Task: estimate the r²SCAN result for Y2NbPt4Ge3 (P-4m2).
Answer: calculated electronic band gap 0.00 eV

Task: estimate the r2SCAN+U+rVV10 result for RbNiI3 (P63/mmc).
Answer: electron effective mass mn* (density of states) 6.9 mₑ, effective conduction band density of states (300 K) 4.5e+20 per cm³, energy difference from the first conduction band to the next with the same spin 0.00 eV, hole mass 0.99 mₑ, hole DOS effective mass 0.92 mₑ and VB effective density of states at 300 K 2.2e+19 per cm³

Q: What does r²SCAN give for GeLaSi (#71)?
A: The distance between nearest silicon atoms is 2.36 Å, the closest Ge–Si contact distance is 2.43 Å and the closest La–Si contact distance is 3.19 Å.

Task: estimate the r2SCAN+rVV10 result for C7H7KO6S (#2).
Answer: elastic tensor component C24 -1.3 GPa, elastic tensor component C25 -1.2 GPa, elastic tensor component C26 0.9 GPa, elastic tensor component C34 -3.2 GPa, elastic tensor component C35 -3.4 GPa and elastic tensor component C36 3.0 GPa

Task: estimate the r²SCAN result for PdAl3 (Pnma).
Answer: unscreened intraband plasma energy 5.69 eV, smallest principal value of unscreened ħω_p 5.26 eV, lowest bulk plasmon energy 16.97 eV, percentage of solar radiation absorbed by an opaque slab 37 %, visible light transmittance of a 10 nm film 15 % and width of the hyperbolic region 0.00 eV

Task: estimate the r²SCAN result for Al4Na2O16Si4Sr (#45).
Answer: hole effective mass along a 7.6 mₑ, hole effective mass along [001] 8.0 mₑ and mh* along b 15 mₑ

Task: estimate the r2SCAN+rVV10 result for Bi3Pt2Te (#164).
Answer: ε″ (interband, 3 eV) 12 and ε″ (interband, 5 eV) 5.6

Task: estimate the r²SCAN result for Ir2AgZn3 (Cmmm).
Answer: elastic tensor component C11 305 GPa, elastic tensor component C12 95.9 GPa, elastic tensor component C13 160 GPa, elastic tensor component C22 275 GPa, elastic tensor component C23 157 GPa and elastic tensor component C33 246 GPa

Task: estimate the r²SCAN result for Nd3Ni6Si2 (#229).
Answer: L* value 83, a* coordinate in CIELAB color space 4, yellowness (b*) 13 and CIELAB chroma 14

Task: estimate the r2SCAN shifted to the HSE06 gap result for H6Mg2Na2Ni (#62).
Answer: refractive index along the a axis at 589 nm 2.24, refractive index along the b axis at 589 nm 2.44 and index of refraction for c-polarized light (589 nm) 2.10

Q: What does r²SCAN give for In3Ni2Zr3 (#189)?
A: The elastic tensor component C11 is 195 GPa, the elastic tensor component C12 is 84.0 GPa, the elastic tensor component C13 is 94.2 GPa, the elastic tensor component C33 is 149 GPa and the elastic tensor component C44 is 72.6 GPa.

Task: estimate the r²SCAN result for ordered Mg0.8Zn0.2Pt3 (#123).
Answer: wavelength of the reflectance dip 610 nm and reflectivity at the dip wavelength 62 %

Q: What does r²SCAN give for Ti2PdPtSn2 (Pm)?
A: The formation enthalpy is -0.78 eV/atom.

Task: estimate the r²SCAN result for BaCe2ZnS5 (I4/mcm).
Answer: net magnetic moment μ 0.22 μB/atom

Q: What does r2SCAN+rVV10 give for Br6H2Si (#15)?
A: The hole mass 13° off the ab-plane normal is 3.3 mₑ, the mh* along b is 7.6 mₑ and the valence-band hole effective mass at an angle of 13° to a is 8.5 mₑ.

Q: What does r²SCAN give for AlFePt3 (#15)?
A: The relative change in magnetic moment per unit volumetric strain, (dM/M)/(dV/V) is 0.35 and the K is 215 GPa.

Task: estimate the r2SCAN+U result for BaNbV2O8 (P-3m1).
Answer: volume magnetization μ0M 0.060 T and DOS spin polarization at EF 100 %

Q: What does r²SCAN give for C2Pr2W (#136)?
A: The PDOS(EF) of praseodymium 5d orbitals per eV per atom of Pr is 0.59, the PDOS(EF) of tungsten 5d orbitals per eV per atom of W is 0.79 and the PDOS(EF) of carbon 2p orbitals per eV per atom of C is 0.17.

Task: estimate the r²SCAN result for Mg2Pt9W (#123).
Answer: closest Mg–Pt contact distance 2.74 Å, distance between nearest platinum atoms 2.74 Å and closest W–Pt contact distance 2.74 Å

Q: What does r²SCAN give for Cu3La2RuSn4 (#115)?
A: The n(Cu 3d) per atom summed over filled states is 9.7, the centre of gravity of the occupied Cu 3d states with respect to the Fermi energy is -3.40 eV, the n(Sn 5s) per atom summed over filled states is 1.4, the centre of gravity of the occupied Sn 5s states with respect to the Fermi energy is -7.70 eV, the n(Sn 5p) per atom summed over filled states is 2.9 and the centre of gravity of the occupied Sn 5p states with respect to the Fermi energy is -2.95 eV.

Task: estimate the r²SCAN result for AmAs2Cs2O8 (#141).
Answer: closest As–O contact distance 1.69 Å, closest Am–O contact distance 2.31 Å and closest Cs–O contact distance 2.98 Å

Q: What does r2SCAN+U give for CrErO6Te (#163)?
A: The mean Er Bader volume is 13.0 Å3, the mean Cr Bader volume is 7.7 Å3, the mean Te Bader volume is 8.4 Å3 and the mean O Bader volume is 13.2 Å3.

In the lab, C4H4N8 (P21/c) shows a volume of 10.39 Å³/atom (93 K, diffraction).
Q: What does r2SCAN+rVV10 give for C4H4N8 (#14)?
A: The cell volume per atom is 9.8 Å³/atom.

Task: estimate the r2SCAN+rVV10 result for Pd5SbSe2 (#139).
Answer: DOS(EF) 0.55 per eV per atom